{"compound": "PbSnS2", "space_group": "P1", "method": "HSE06", "remark": "doubtful: this method may have relaxed the cell to another structure than the given one", "calculated widest gap near the Fermi level [eV]": 0.465, "calculated gap between filled and empty levels [eV]": 0.465, "experiment": "PbSnS2 (Pnma): optical gap = 1.05 eV"}
{"compound": "orthorhombic Ca₂Ni₂Zn intermetallic", "space_group": "Immm", "system": "(100)-oriented surface, t_film = 4.1 Å", "method": "HSE06", "density of states within about 0.2 eV of the Fermi level [states/eV per atom]": 0.294}
{"compound": "monoclinic CrRhPtPd intermetallic", "space_group": "Pm", "system": "V_Pd (q = 0), 32-atom supercell", "method": "HSE06", "density of states within about 0.4 eV of the Fermi level [states/eV per atom]": 0.545, "spin polarisation near the Fermi level [%]": 1.97, "net spin moment of the cell [μB]": 0.111, "largest spin moment on one atom [μB]": 3.254}
{"compound": "monoclinic RuCoNi intermetallic", "space_group": "C2/m", "system": "(100)-oriented surface, t_film = 20.9 Å", "method": "HSE06", "remark": "doubtful", "work function [eV]": 3.82}
{"compound": "trigonal YScAlN₃ (yttrium scandium aluminum nitride)", "space_group": "P3m1", "system": "Zn_Al (site 1 of 2), 1 of 8 replaced", "method": "HSE06", "remark": "doubtful: the k-mesh, or the interpolation on it, may be too coarse", "calculated widest gap near the Fermi level [eV]": 0.861, "net spin moment of the cell [μB]": 0.500, "largest spin moment on one atom [μB]": 0.040}
{"compound": "hexagonal WPt₃ intermetallic", "space_group": "P6₃/mmc", "system": "(0001)-oriented surface, t_film = 9.2 Å", "method": "r2SCAN+D3(BJ)+SOC", "density of states within about 0.2 eV of the Fermi level [states/eV per atom]": 0.491}
{"compound": "monoclinic Ba₂BiNbO₆ (barium bismuth niobium oxide)", "space_group": "C2/m", "system": "(010)-oriented surface, t_film = 12.0 Å", "method": "HISS", "calculated band gap [eV]": 4.03, "experiment": "Ba2BiNbO6 (double perovskite, R-3): band gap = 2.8 eV (film, 300 K, UV-vis-NIR absorption)"}
{"compound": "monoclinic Pd₄AuSn intermetallic", "space_group": "C2/m", "method": "HSE06", "remark": "doubtful: it includes the strain energy of another functional's geometry", "formation energy [eV per atom]": -0.47}
{"compound": "trigonal Ba₃Ta₂TiO₉ (barium tantalum titanium oxide)", "space_group": "P3̄m1", "method": "SevenNet-0 (machine-learned potential)", "shear modulus (Hill average) [GPa]": 79.52, "Young's modulus (Hill average) [GPa]": 203.8, "highest zone-centre vibration of the computed cell [cm⁻¹]": 568.5, "energy of mixing from BaTiO3 and BaTaO3 in the Pm-3m structure [meV/atom]": -41.55, "Poisson's ratio (Hill average)": 0.281, "longitudinal speed of sound in a polycrystal [km/s]": 5.826}
{"compound": "karrooite (magnesium dititanate)", "system": "Co_Ti, 1 of 12 replaced", "method": "r2SCAN+rVV10", "remark": "doubtful: it includes the strain energy of another functional's geometry", "substitution energy [eV]": 8.21}
{"compound": "cubic Rb₂ReCl₆ (rubidium rhenium chloride)", "space_group": "Fm3̄m", "system": "(111)-oriented surface, t_film = 11.5 Å", "method": "HSE06", "remark": "not the ground state", "largest spin moment on one atom [μB]": 2.116}
{"compound": "zinc blende cadmium selenide", "method": "LDA", "hole mass (harmonic mean over directions) [m_e]": 0.114, "experiment": "CdSe (P63mc): hole mass = 0.6 m_e (density-of-states)"}
{"compound": "Heusler AlCu₂Sc", "system": "W_Sc, 1 of 8 replaced", "method": "PBEsol", "substitution energy [eV]": 2.23}
{"compound": "L12 TiIr3", "space_group": "Pm-3m", "system": "In substituting for Ti, 1 in 8", "method": "r²SCAN", "lattice constant a [Å]": 3.864, "mean distance from the doped site to its 12 nearest neighbours [Å]": 2.781, "change in volume per atom [%]": 1.002}
{"compound": "tetragonal Zr₂AuAg intermetallic", "space_group": "I4/mmm", "system": "(100)-oriented surface, t_film = 6.3 Å", "method": "EAM (force field)", "surface energy [J/m²]": 1.32}
{"compound": "trigonal CdTlSbCl₆", "space_group": "P312", "system": "(112̄0)-oriented surface, t_film = 3.4 Å", "method": "HSE06", "electron affinity [eV]": 3.97}